Calculated properties

crystal	space group	system	expt.	functional	remark	result
MnIrPtAl	F-43m, #216	-	-	r2SCAN+rVV10	-	magnetic moment per atom 1.24 μB per atom
NbN	R3m	-	-	HSE06	-	density of states N(E) averaged over approximately EF ± 0.2 eV 0.263 states/eV per atom; average band velocity magnitude at EF 4.497 10⁵ m/s
IrRhCuSi	F-43m, #216	-	-	HSE06	-	elastic stiffness constant C44 98.18 GPa; νH 0.338; speed of sound (longitudinal, polycrystalline) 5.583 km s⁻¹; polycrystalline transverse sound velocity 2.764 km s⁻¹; Debye temperature from elastic constants 398.0 K
BaAgZn₂	R-3m, #166	-	-	SCAN	-	density of states N(E) averaged over approximately EF ± 0.2 eV 0.590 states/eV per atom; average band velocity magnitude at EF 5.530 10⁵ m/s
inverse Heusler Mn2CoSi	F-43m	-	-	PBEsol	-	density of states N(E) averaged over approximately EF ± 0.2 eV 0.768 states/eV per atom; average band velocity magnitude at EF 1.391 10⁵ m/s; spin polarisation of the electronic states near the Fermi level 97.53 %; highest spin moment of any atom 2.478 μ_B
K₃AgCl₄	Cmmm, #65	in the unit cell of K₃NaCl₄	-	G0W0+BSE	-	lowest direct exciton binding energy 1.599 eV; index of refraction n at a wavelength of 589 nm accounting for electron-hole attraction 1.695
In₂Ga₂Al₃Sb₇	R3m, #160	-	-	PET-OMat-S (machine-learned potential)	-	bulk modulus B 42 GPa
wurtzite GaP	P63mc	-0.8% uniaxial strain along [11-20]	GaP (wurtzite, P63mc): band gap = 2.13 eV (nanostructure, 4 K)	GLLB-SC	-	calculated bandgap energy 2.26 eV
Y₄Hf₃ZrBi₄	C2/m, #12	-	-	optB86b-vdW	-	density of states N(E) averaged over approximately EF ± 0.4 eV 0.966 states/eV per atom
Sn₄PbSe₅	I4/m, #87	-	-	r²SCAN	-	mean atomic volume 27.8 A^3/atom
Ir₃Sn₂Pb	R32, #155	-	-	N12	-	E_f -0.05 eV per atom
LaFeC	P4/nmm	-	-	HSE06	-	density of states N(E) averaged over approximately EF ± 0.4 eV 0.582 states/eV per atom; largest normal-mode wavenumber at the simulation cell's Brillouin-zone center 654.5 1/cm
HfZr₂VN₄	Pmmm, #47	-	-	PBEsol	-	bulk modulus B 255 GPa
HfWGeSi₃	P4mm, #99	-	-	PBEsol	-	elastic stiffness constant C33 343.6 GPa; elastic stiffness constant C44 182.1 GPa; polarization-averaged intraband plasma energy 4.744 eV; basal-plane Drude plasma energy ħω_p 5.301 eV; free-carrier plasma energy in the c direction 3.364 eV; directionally averaged resistivity–mean free path product 15.89 10⁻¹⁶ Ω m²
Mn₃HgTe₄	P1, #1	+1.5% uniaxial strain parallel to [010]	-	HSE12s	-	mean atomic volume 33.9 A^3/atom
Ga₅PAs₃Sb	R3m, #160	-	-	r²SCAN	-	mean atomic volume 23.4 A^3/atom
CdCu₆In	P-6m2, #187	-	-	HSE06	-	calculated bandgap energy 0.00 eV
Ba2PdAgC	P4/mmm	-	-	PBEsol	-	ab-plane ρ × λ 28.59 10⁻¹⁶ Ω m²; ρλ product along [001] 11.07 10⁻¹⁶ Ω m²; νH 0.302; speed of sound (longitudinal, polycrystalline) 3.663 km s⁻¹; polycrystalline transverse sound velocity 1.952 km s⁻¹; Debye temperature from elastic constants 219.1 K
Na₂Ga₂S₃Se	C2, #5	-	-	PET-OMAD-S (machine-learned potential)	-	bulk modulus B 32 GPa
K5H4F	Immm	-	-	PBEsol+D3	without LO-TO splitting	top zone-centre optical mode 779 1/cm
LiAg₂Ge	Fm-3m, #225	-	volume = 15.82 Å³/atom (diffraction)	PET-OMat-S (machine-learned potential)	-	mean atomic volume 16.7 A^3/atom
fluorite-type lanthanum dihydride	Fm-3m, #225	-	resistivity = 30 μΩ cm (295 K)	PBEsol	-	resistivity ρ at 300 K 15.9 μΩ cm
CaZnSn	P4/nmm, #129	-	-	HSEsol	-	density of states N(E) averaged over approximately EF ± 0.2 eV 0.142 states/eV per atom
CsRbAu2O4	Amm2	at 1 GPa	-	PBEsol	without LO-TO splitting	top zone-centre optical mode 605 1/cm